We ran DFT-LDA on nitrogen (N) (space group P1̄, No. 2) and found that its volume is 16 Å3/atom. We ran r2SCAN+rVV10 on Rh₂In₃ (space group P3̄m1, No. 164) (at 4 GPa) and found that its volume is 18 Å3/atom. We ran HSE on Li5CuO4 (space group C2/m) (-0.5% biaxial strain in the (100) plane) and found that its volume is 9 Å3/atom. When AgSnSb (space group F4̄3m, No. 216) (+0.75% uniaxial strain along [001]) is calculated with GGA-PBEsol, the volume is 25 Å3/atom. We ran HSE on CaYIr₂Ga (space group Imm2, No. 44) and found that its volume is 20 Å3/atom. We ran r2SCAN+D3(BJ) on Ca₂Cu₃Sb (space group R3̄m, No. 166) and found that its volume is 19 Å3/atom. We ran LAK on Zr₄BN₃ (space group Pm3̄m, No. 221) and found that its volume is 13 Å3/atom. We ran r²SCAN on CdZn3Se3Te (space group Cm) (-3% uniaxial strain along [001]) and found that its volume is 25 Å3/atom. When cinnabar-phase cadmium telluride (+0.5% uniaxial strain along [1-100]) is calculated with r²SCAN, the volume is 32 Å3/atom. Measurements on unstrained CdTe (F-43m) find a volume of 34.01 Å³/atom (diffraction). We ran PET-OMAD-S (machine-learned potential) on ZrCuSn (space group P6₃mc, No. 186) (+1% biaxial strain in the (0001) plane) and found that its volume is 18 Å3/atom. When α-W2C (space group P-3m1) is calculated with SG4, the volume is 12 Å3/atom. We ran PET-OMAD-S (machine-learned potential) on ordered Cd₂Sn₀.₅Si₀.₅O₄ (space group F4̄3m, No. 216) and found that its volume is 13 Å3/atom.